First-principles data

Formula & Space group & Theory & Remark & Magnetic moment [μB/atom] & experiment \\
\hline
Na2IrO3 & C2/m & r2SCAN+D4 & in its own antiferromagnetic order & 0.0 & - \\
WAl$_4$ & #8 & revPBE+D3 & - & 0.0 & - \\
Heusler Co$_2$VGa & - & DFT (r2SCAN) & - & 0.5 & saturation moment per atom = 0.48 μB \\
pyrite-type manganese disulphide & - & r2SCAN+rVV10 & in its own antiferromagnetic order & 0.0 & - \\
Ba$_4$Ru$_3$O$_{10}$ & #64 & DFT (PBE) & in its own antiferromagnetic order & 0.0 & - \\
CuHg(SeO$_3$)$_2$ & #14 & RPBE & it relaxed far from the starting structure; in its own antiferromagnetic order & 0.0 & - \\
La$_5$Ge$_3$ & #193 & r2SCAN+D3 & - & 0.2 & - \\
CsCl-type GdRh & - & vdW-DF-cx & - & 3.5 & GdRh (phase not stated): saturation moment per atom = 3.3 μB (4.2 K) \\
scheelite-type gadolinium lithium fluoride & - & DFT (PBE) & in its own antiferromagnetic order & 0.0 & - \\
K3GdF6 & P21/c & revPBE+D3 & - & 0.7 & - \\
EuIn$_2$As$_2$ & #194 & r2SCAN+D4 & - & 1.4 & saturation moment per atom = 1.4 μB (hexagonal, single crystal, in a saturating field, 5 K, SQUID magnetisation) \\
Cr2GeC MAX phase & P63/mmc & r2SCAN0 & in its own antiferromagnetic order & 0.0 & - \\